{"formula": "SnZnTeSe", "sg": "R3m", "xc": "HSE06", "calculated band gap [eV]": 0.6}
{"formula": "Mg2PI", "sg": "R3m", "xc": "vdW-DF-cx", "bulk modulus [GPa]": 27}
{"formula": "ScInN2", "sg": "R-3m", "case": "+3% uniaxial strain along [0001]", "xc": "r2SCAN", "volume [Å³/atom]": 12}
{"formula": "Sb3Al3PAs5", "sg": "P3m1", "xc": "PBE", "energy of formation [eV/atom]": -0.1}
{"formula": "La3Sn7", "sg": "Cmmm", "xc": "PBEsol", "volume [Å³/atom]": 27, "measured": "volume 28.15 Å³/atom (293 K, diffraction)"}
{"formula": "ZrMoN2", "sg": "P-3m1", "xc": "PBE", "lattice constant a [Å]": 2.970, "lattice constant c [Å]": 5.848, "density [g/cm³]": 7.997, "mean distance to the nearest neighbour [Å]": 2.229, "shortest distance from Zr to its first shell of neighbours [Å]": 2.306, "longest distance from Zr to its first shell of neighbours [Å]": 2.306}
{"formula": "TiBiFe2O6", "sg": "R3", "xc": "PET-OMat-S (machine-learned potential)", "shear modulus (Hill average) [GPa]": 37.62, "Young's modulus (Hill average) [GPa]": 103.5, "elastic constant C11 [GPa]": 241.5, "elastic constant C12 [GPa]": 130.0, "elastic constant C13 [GPa]": 95.00, "elastic constant C33 [GPa]": 166.2}
{"formula": "NbTe2 (niobium ditelluride)", "case": "2D sheet", "xc": "PET-OMat-S (machine-learned potential)", "mean in-plane Young's modulus of the sheet [N/m]": 28.26}
{"formula": "TiHfCN", "sg": "P4/mmm", "xc": "PBE", "density of states within about 0.2 eV of the Fermi level [states/eV per atom]": 0.293, "mean Fermi velocity [10⁵ m/s]": 6.701}
{"formula": "γ-tungsten trioxide", "xc": "PBEsol", "calculated band gap [eV]": 1.3, "measured": "band gap 2.7 eV"}
{"formula": "InLiSe", "sg": "P4/mmm", "xc": "PBE", "remark": "doubtful", "density of states within about 0.2 eV of the Fermi level [states/eV per atom]": 0.355, "mean Fermi velocity [10⁵ m/s]": 6.903}
{"formula": "Sc2GaN3", "sg": "P-3m1", "case": "-2.25% biaxial strain in the (0001) plane", "xc": "GW (G0W0@PBE)", "calculated band gap [eV]": 1.8}
{"formula": "SnGeO4", "sg": "Cmmm", "case": "+3% biaxial strain in the (010) plane", "xc": "CHGNet 0.3.0 (machine-learned potential)", "lowest optical phonon at the zone centre (negative if imaginary) [cm⁻¹]": 111.4}
{"formula": "Zr3GeO8", "sg": "Pmmm", "xc": "r2SCAN", "energy of formation [eV/atom]": -3.2}
{"formula": "CSi2O6", "sg": "C2", "xc": "PBEsol+D3(BJ)", "remark": "doubtful: it includes the strain energy of another functional's geometry", "energy of formation [eV/atom]": -2.2}
{"formula": "EuGe2-type calcium disilicide", "case": "-0.75% biaxial strain in the (11-20) plane", "xc": "MACE-MPA-0 (machine-learned potential)", "remark": "without LO-TO splitting", "top optical phonon [cm-1]": 396, "measured": "unstrained CaSi2 (layered Zintl phase, R-3m): highest zone-centre phonon 415 cm⁻¹ (powder, Raman spectroscopy)"}
{"formula": "SnSi2O6", "sg": "C2", "case": "-1.5% biaxial strain in the (001) plane", "xc": "rigid-ion Morse (force field)", "volume [Å³/atom]": 14}
{"formula": "Li2PBiO6", "sg": "R3", "xc": "PET-OMAD-S+D3(BJ) (machine-learned potential)", "lowest optical phonon at the zone centre (negative if imaginary) [cm⁻¹]": 136.8}
{"formula": "AuSn4", "sg": "Ccce", "case": "+1.2% uniaxial strain along [001]", "xc": "LDA", "longest distance from Au to its first shell of neighbours [Å]": 2.867, "mean transverse strain [%]": -0.396}
{"formula": "Hf2ZrTiO8", "sg": "P-4m2", "xc": "MACE-MPA-0 (machine-learned potential)", "volume [Å³/atom]": 11}
{"formula": "zinc-blende GaSb", "sg": "F-43m", "xc": "MS2", "shear modulus (Hill average) [GPa]": 33.03, "Young's modulus (Hill average) [GPa]": 82.51, "elastic constant C11 [GPa]": 85.83, "elastic constant C12 [GPa]": 39.29, "elastic constant C44 [GPa]": 41.77, "measured": "shear modulus 34.2 GPa (isotropic average of measured elastic constants), Young's modulus 88 GPa (zincblende, isotropic polycrystal average), C11 88.5 GPa (single crystal, 298 K, adiabatic), C12 40.4 GPa (single crystal, 298 K, adiabatic), C44 43.3 GPa (cubic, 298 K)"}
{"formula": "W2SSe2Te", "sg": "Cm", "xc": "optB88-vdW", "mean electron mass [m_e]": 0.52}
{"formula": "Ta2O5 (tantalum pentoxide)", "sg": "Cmmm", "case": "+2.25% biaxial strain in the (001) plane", "xc": "PET-MAD-S 1.6 (machine-learned potential)", "remark": "without LO-TO splitting", "top optical phonon [cm-1]": 733}
{"formula": "rutile iridium oxide", "case": "-1.5% biaxial strain in the (001) plane", "xc": "PET-OMAD-S (machine-learned potential)", "volume [Å³/atom]": 10, "measured": "unstrained IrO2 (P42/mnm): volume 10.68 Å³/atom (diffraction)"}
{"formula": "CdPbAsCl", "sg": "P3m1", "case": "at 4.5 GPa", "xc": "vdW-DF-cx", "volume [Å³/atom]": 24}
{"formula": "Ti3S2Se4", "sg": "P-3m1", "xc": "PBE+D3(BJ)", "energy of formation [eV/atom]": -1.2}
{"formula": "HfGeO4 (hafnium germanate)", "sg": "Cmmm", "xc": "PBEsol", "density [g/cm³]": 7.983, "mean distance to the nearest neighbour [Å]": 1.937, "lattice constant a [Å]": 6.500, "lattice constant b [Å]": 6.627, "lattice constant c [Å]": 3.043, "mean distance from the Hf site to its 6 nearest neighbours [Å]": 2.056}
{"formula": "Zr2CTe", "sg": "P63/mmc", "xc": "PBEsol", "volume [Å³/atom]": 18}
{"formula": "Sn2GeSi4", "sg": "R3m", "xc": "SevenNet-0 (machine-learned potential)", "shear modulus (Hill average) [GPa]": 16.84, "Young's modulus (Hill average) [GPa]": 46.16, "elastic constant C11 [GPa]": 85.42, "elastic constant C12 [GPa]": 43.94, "elastic constant C13 [GPa]": 46.61, "elastic constant C33 [GPa]": 88.55}
{"formula": "Rh2Sn", "sg": "Pnma", "case": "+2% uniaxial strain along [010], other dimensions held", "xc": "r2SCAN", "density of states within about 0.4 eV of the Fermi level [states/eV per atom]": 0.733, "energy relative to the unstrained cell [meV/atom]": 4.424, "uniaxial stress, positive in tension [GPa]": 4.745}
{"formula": "Zn2InAl3O8", "sg": "R-3m", "xc": "r2SCAN", "energy of formation [eV/atom]": -2.6}
{"formula": "beta-PtAl", "xc": "LDA", "density of states within about 0.2 eV of the Fermi level [states/eV per atom]": 0.337, "mean Fermi velocity [10⁵ m/s]": 10.07}